Computed values

formula  symmetry  method  V/N [A^3/atom]  experiment
AlFeZnO4  Imma, No. 74  r2SCAN+U  10.1  -
magnesium ditantalate (MgTa2O6)  P321, No. 150  r2SCAN  11.0  MgTa2O6 (P42/mnm): volume = 11.38 Å³/atom (diffraction)